Compound, Symmetry, System, Functional, Remark, Volume [Å³ per atom], expt.
rhombohedral In2AlGaNAs3, R3m, -, MACE-MPA-0 (machine-learned potential), -, 22.9, -
trigonal PdPtS2, P-3m1, -, r2SCAN, -, 16.6, -
tetragonal FeNiN, P4/mmm, under biaxial strain of +1% in the (001) plane, PET-OMat-S (machine-learned potential), -, 9.8, -
orthorhombic ordered Hf0.75Zr0.25S2, Immm, -, PBE, -, 22.9, -
tetragonal WGe2, I4/mmm, -, PBE, -, 15.6, -
Si3H, P-3m1, +2% biaxial strain in the (0001) plane, rev-vdW-DF2, -, 18.6, -
fcc Au, -, -, revTPSS, -, 17.0, volume = 16.96 Å³/atom (diffraction)
hexagonal Zr2Fe3Ge, P63/mmc, under biaxial strain of -1.2% in the (0001) plane, r2SCAN, doubtful, 14.8, -